DFT results

With DFT-HSE06, we obtain for MgZrIrIn (space group F-43m) a computed band gap of 1.1 eV. Calculations on Y$_{6}$GeAs$_{3}$S$_{2}$ (space group C2/m) with DFT-r2SCAN yield a computed band gap of 0.0 eV. Calculations on K$_{4}$Cr$_{2}$O$_{7}$ (space group C2) with DFT-HSE06 yield a computed band gap of 2.4 eV. With DFT-HSE06, we obtain for hexagonal Li$_{2}$O$_{2}$ a computed band gap of 4.4 eV. Measurements on it find an optical gap of 3.0 eV (powder, 295 K, UV/Vis diffuse reflectance). With DFT-HSE06, we obtain for YRu2SiP (space group I4mm) a computed band gap of 0.0 eV. Calculations on Ca2Zn2Ge3 (space group Cmcm) with DFT-r2SCAN yield a computed band gap of 0.0 eV. Calculations on C$_{12}$H$_{24}$N$_{2}$O$_{2}$ (space group P2$_{1}$/c) with DFT-HSE06 yield a computed band gap of 6.3 eV. With DFT-HSE06, we obtain for BeGa$_{2}$S$_{4}$ (space group I-42m) a computed band gap of 3.4 eV. With DFT-r2SCAN, we obtain for CaRhZnGa$_{2}$ (space group I-4m2) a computed band gap of 0.0 eV. With DFT-r2SCAN, we obtain for Pd$_{7}$SnP$_{2}$Te$_{2}$ (space group I4/mmm) a computed band gap of 0.0 eV. Calculations on C14H10Br2HgN4S2 (space group C2/c) with DFT-HSE06 yield a computed band gap of 3.8 eV. With DFT-HSE06, we obtain for Ta3S2 (space group Aem2) a computed band gap of 0.0 eV. With DFT-HSE06, we obtain for Ag(O$_{2}$)F (space group P2$_{1}$) a computed band gap of 1.9 eV. Calculations on FrGdS$_{4}$ (space group P4/nbm) with DFT-HSE06 yield a computed band gap of 2.1 eV. Calculations on AuScGeS$_{3}$ (space group Cmcm) with DFT-HSE06 yield a computed band gap of 1.1 eV. With DFT-HSE06, we obtain for K2RhCl2F4 (space group I4/mmm) a computed band gap of 2.0 eV. Calculations on Rb$_{3}$Fe$_{2}$Cl$_{9}$ (space group P-3m1) with r2SCAN+U+rVV10 yield a computed band gap of 2.2 eV. Calculations on LaCo$_{3}$Si$_{7}$ (space group R-3c) with DFT-r2SCAN yield a computed band gap of 0.0 eV. Calculations on Bi$_{2}$CdHfO$_{6}$ (space group R3) with DFT-HSE06 yield a computed band gap of 4.1 eV. Calculations on BaMnO$_{2}$ (space group Pnma) with DFT-HSE06 yield a computed band gap of 2.5 eV. Calculations on NaLi2RhF6 (space group R3) with DFT-HSE06 yield a computed band gap of 4.7 eV. Calculations on NaCuNi$_{2}$F$_{8}$ (space group Cmmm) with DFT-HSE06 yield a computed band gap of 1.7 eV. Calculations on YAgO3 (space group Pbcm) with DFT-r2SCAN yield a computed band gap of 1.8 eV. Calculations on NaAgBi2S4 (space group I-4m2) with DFT-r2SCAN yield a computed band gap of 0.5 eV. With r2SCAN+U, we obtain for AgCoF$_{4}$ (space group Cmmm) a computed band gap of 0.7 eV. With r2SCAN+rVV10, we obtain for C$_{28}$H$_{18}$N$_{4}$O$_{2}$ (space group P-1) a computed band gap of 1.4 eV. With DFT-HSE06, we obtain for Mn$_{2}$HfSe$_{4}$ (space group P4$_{1}$22) a computed band gap of 1.1 eV. Calculations on PbNpOsO$_{6}$ (space group P-31c) with r2SCAN+U yield a computed band gap of 1.1 eV. Calculations on La$_{5}$SbSe$_{4}$ (space group I4/mmm) with DFT-HSE06 yield a computed band gap of 0.0 eV. With DFT-r2SCAN, we obtain for ZrAgZn$_{11}$ (space group C2/m) a computed band gap of 0.0 eV. With DFT-HSE06, we obtain for C$_{9}$H$_{14}$N$_{4}$O (space group P-1) a computed band gap of 5.0 eV. Calculations on C$_{13}$H$_{11}$Cl$_{2}$NO$_{2}$S (space group P-1) with DFT-HSE06 yield a computed band gap of 4.3 eV.